Computed values

According to PBEsol, Pb (space group Fm-3m) has a Drude plasma energy ħω_p averaged over directions of 9.431 eV and a ⟨ρλ⟩ (orientational average) of 8.029 10⁻¹⁶ Ω m². Experiment gives it a plasma energy of 7.36 eV (from a Drude fit to permittivity).